{"compound": "InGaAs2", "space_group": "I-42d", "method": "PBEsol", "volume [Å³ per atom]": 25.3}
{"compound": "SrCaW2O8", "space_group": "P2", "method": "r²SCAN", "volume [Å³ per atom]": 13.4}
{"compound": "Mg2Cd3SSe4", "space_group": "Cm", "method": "r²SCAN", "volume [Å³ per atom]": 27.1}
{"compound": "Pd2AuZn", "space_group": "Fm-3m", "method": "r²SCAN", "volume [Å³ per atom]": 15.3}
{"compound": "Rb2SnBr2Cl4", "space_group": "I4/mmm", "method": "LDA", "volume [Å³ per atom]": 27.4}
{"compound": "Li2PbMnCl6", "space_group": "R-3", "method": "HSE06", "volume [Å³ per atom]": 24.4}
{"compound": "BeCd4Te5", "space_group": "Imm2", "method": "PBEsol", "volume [Å³ per atom]": 31.4}
{"compound": "PtCu2Al", "space_group": "C2/m", "method": "r2SCAN+D3(BJ)-ATM", "volume [Å³ per atom]": 13.0}
{"compound": "V12Ge3As", "space_group": "Fm-3", "method": "PBEsol", "volume [Å³ per atom]": 13.1}
{"compound": "Sc2SiGeO7", "space_group": "P2_1", "method": "rigid-ion Morse (force field)", "volume [Å³ per atom]": 12.0}
{"compound": "Rb2InGaAs2O", "space_group": "P1", "method": "SevenNet-l3i5 (machine-learned potential)", "volume [Å³ per atom]": 27.8}
{"compound": "Hf2Zr2C", "space_group": "C2/m", "method": "PBEsol", "volume [Å³ per atom]": 18.6}
{"compound": "La4B2O2N3", "space_group": "Cm", "method": "SevenNet-l3i5 (machine-learned potential)", "volume [Å³ per atom]": 14.8}
{"compound": "alpha-Sr2VO4", "space_group": "I4/mmm", "method": "SevenNet-l3i5 (machine-learned potential)", "volume [Å³ per atom]": 14.0, "experiment": "volume = 13.22 Å³/atom (diffraction)"}
{"compound": "WRu5Al4", "space_group": "P4/mmm", "method": "MACE-MPA-0 (machine-learned potential)", "volume [Å³ per atom]": 13.9}
{"compound": "Ba3Cu2Si4", "space_group": "C2/m", "method": "r²SCAN", "volume [Å³ per atom]": 25.3}
{"compound": "NbCrB2", "space_group": "Pm", "method": "r²SCAN", "volume [Å³ per atom]": 9.9}
{"compound": "Ti2NAs", "space_group": "R3m", "method": "r2SCAN+D3(BJ)", "volume [Å³ per atom]": 12.6}
{"compound": "La4FeOsRh2Si8", "space_group": "Cm", "method": "r²SCAN", "volume [Å³ per atom]": 18.8}
{"compound": "KN3", "space_group": "R-3m", "method": "PBEsol", "volume [Å³ per atom]": 19.8, "experiment": "KN3 (I4/mcm): volume = 16.62 Å³/atom (diffraction)"}
{"compound": "W2Mo3", "space_group": "I4/mmm", "method": "EAM (force field)", "volume [Å³ per atom]": 15.8}
{"compound": "BiBr3", "space_group": "R-3", "method": "rVV10", "volume [Å³ per atom]": 35.3, "experiment": "BiBr3 (C2/m): volume = 36.37 Å³/atom (diffraction)"}
{"compound": "Li6TaNb4VCo6Al6", "space_group": "P1", "method": "r2SCAN+rVV10", "volume [Å³ per atom]": 13.1}
{"compound": "Co2Pd3Mn4", "space_group": "C2/m", "method": "PBEsol", "volume [Å³ per atom]": 13.0}